DFT results

We ran BEEF-vdW on Cu1 Ga2 In1 La1 (Imm2) and found that its atomic volume is 21.5 Å3/atom. We ran PBEsol on KNaBeGeCl6 (R3) (-2% biaxial strain in the (0001) plane) and found that its atomic volume is 26.9 Å3/atom. We ran MACE-MPA-0 (machine-learned potential) on Ge2 Mn2 U1 (I4/mmm) (+3.6% biaxial strain in the (001) plane) and found that its atomic volume is 16.9 Å3/atom. In the lab, unstrained Ge2 Mn2 U1 (I4/mmm) shows a volume of 17.12 Å³/atom (diffraction). We ran r²SCAN+D3(BJ) on Pt1 S4 V1 (Cm) (spins parallel) and found that its atomic volume is 18.7 Å3/atom. When Mo1 Pt3 Si2 (P4/mmm) is calculated with r2SCAN, the atomic volume is 14.5 Å3/atom. When RuIn2 (Fddd) is calculated with PBEsol, the atomic volume is 17.9 Å3/atom. When Sb2GaP2As (I4mm) is calculated with PBEsol, the atomic volume is 21.4 Å3/atom. We ran PET-MAD-S 1.6 (machine-learned potential) on B3 Ga2 N5 (Cm) and found that its atomic volume is 7.8 Å3/atom. We ran LDA on Ca1 Cl6 Cs1 Sb1 (P312) (-0.5% biaxial strain in the (0001) plane) (remark: doubtful: it relaxed to a cell whose proportions differ from the given one's by over 8%) and found that its atomic volume is 31.2 Å3/atom. We ran r²SCAN+D3(BJ) on S6 Sn1 Ta1 Ti1 (R3) (+1.6% biaxial strain in the (0001) plane) and found that its atomic volume is 21.7 Å3/atom. We ran PBEsol on Au3 Na1 S2 Se2 Zr1 (Cmm2) (remark: doubtful: two programs disagree under PBEsol) and found that its atomic volume is 24.8 Å3/atom. We ran HSE06 on Ca2 Lu1 Ni7 P3 (I-4m2) and found that its atomic volume is 14.5 Å3/atom. When S6 Sn1 V1 Zr1 (P3m1) is calculated with r²SCAN+rVV10, the atomic volume is 21.2 Å3/atom. When Ta2 W5 (R-3m) is calculated with EAM (force field), the atomic volume is 16.4 Å3/atom. When Co3 Fe1 Mn1 Ni3 (P4mm) (+1.2% biaxial strain in the (001) plane) is calculated with MEAM (force field), the atomic volume is 11.3 Å3/atom. When Ca1 Pb2 Te3 (C2/m) is calculated with HSE06, the atomic volume is 34.1 Å3/atom. When Ag2 Si1 Te3 (Imm2) (+0.75% uniaxial strain along [100]) is calculated with r2SCAN, the atomic volume is 30.5 Å3/atom. We ran CHGNet 0.3.0 (machine-learned potential) on Co5CuAl4 (P4/mmm) (at 10 GPa) and found that its atomic volume is 11.0 Å3/atom. We ran r²SCAN+rVV10 on Pt1 Sc1 Ti1 (P-62m) and found that its atomic volume is 18.4 Å3/atom. When Ti1 W1 (Cmm2) is calculated with r2SCAN, the atomic volume is 16.2 Å3/atom. When Ga1 In1 Mg1 O4 (R3m) is calculated with PBEsol, the atomic volume is 11.7 Å3/atom. We ran HSE06 on Ag1 Fe1 O4 (I-4) (+0.8% biaxial strain in the (100) plane) and found that its atomic volume is 15.3 Å3/atom. We ran PBEsol on IrCo3 (C2/m) and found that its atomic volume is 11.4 Å3/atom. When YNi2Ga (P63/mmc) is calculated with PBEsol, the atomic volume is 15.9 Å3/atom.